DFT results

* ordered Ba0.25Sr1.75Ti3O8 in Cm, #8: HSE06 computed band gap 4.50 eV
* AuV47N24 in Cm, #8: r2SCAN magnetic moment 0.00 μB per atom
* Sr3W2O9 in C2/c, #15, interstitial gallium atom: r²SCAN, against HSE06's band edges defect's deepest level, from the nearer band edge 0.96 eV
* BaMg2(PO4)2 in P-3: r2SCAN density 3.13 g/cm³, energy above competing phases 26 meV/atom, cohesive energy 5.63 eV/atom
* (210)-oriented ScNiGe surface in Pnma, #62, NSP calculation: r2SCAN work function 4.19 eV
* Tb2PbTe in I41/amd: r²SCANh density 8.91 g/cm³, energy above competing phases -33 meV/atom
* ScTi3N4 in C2/m, #12, rich: N: r2SCAN surface energy of the lowest termination of the easiest face at the N-rich limit 1.46 J/m²
* NH4CdCl3-type rubidium tin triiodide: r²SCAN+rVV10 density 4.71 g/cm³, energy above competing phases -15 meV/atom, cohesive energy 2.76 eV/atom
* MgPt2 in I4_1/amd, #141: r2SCAN density 14.93 g/cm³, energy above competing phases 0 meV/atom, cohesive energy 5.08 eV/atom, states at Fermi level 0.37 per eV per atom
* (110)-oriented MgHg2Se2S surface in Cmc2_1, #36: r²SCAN+rVV10 surface energy 0.36 J/m²
* Sr4Nb5O15 in C2/m, #12: r2SCAN magnetic moment 0.00 μB per atom
* ZnMnFe4O8 in F-43m, #216: r²SCAN+U energy of a vacancy of O in a face 3.07 eV
* Ag2ZnSnSeS3 in Cm, #8: r2SCAN formation energy -0.46 eV per atom
* ordered ZnGe0.5Si0.5P2 in I-4, #82: HSE06 computed least direct gap 2.05 eV, computed band gap with spin-orbit coupling 1.86 eV
* Y4BiSe2 in Cmcm, #63: r²SCAN+rVV10 formation energy -1.49 eV per atom
* NiRh3Al4 in P4/mmm, #123: r2SCAN computed band gap 0.00 eV
* La3BiTe2 in Cmmm, #65: r2SCAN elongation of the equilibrium shape 1.02, flatness of the equilibrium shape 1.04, mean surface energy of the equilibrium shape 0.47 J/m², formation energy of a 5 nm particle -1.524 eV per atom, sphericity of the equilibrium shape 0.81
* Cu2SnTe3 in Imm2: r2SCAN volume 28.9 Å³ per atom
* YPS in Pnma, #62: r2SCAN density 4.20 g/cm³, energy above competing phases -41 meV/atom, cohesive energy 5.29 eV/atom
* (107)-oriented Mg3Ag2 surface in I4/mmm, #139: r2SCAN work function 3.83 eV
* (10-10)-oriented hexagonal close-packed technetium surface: r2SCAN work function 4.48 eV; vs expt.: Tc (P63/mmc): work function 4.58 eV (polycrystal)
* tantalum(III) nitride in P-62m, #189: r2SCAN volume 11.4 Å³ per atom; vs expt.: volume 11.34 Å³/atom (diffraction)
* SrCeO3 in Pnma, (100) surface: r2SCAN surface energy 0.96 J/m²
* HfAu3 in Pmmn: r²SCAN+rVV10 formation energy -0.52 eV per atom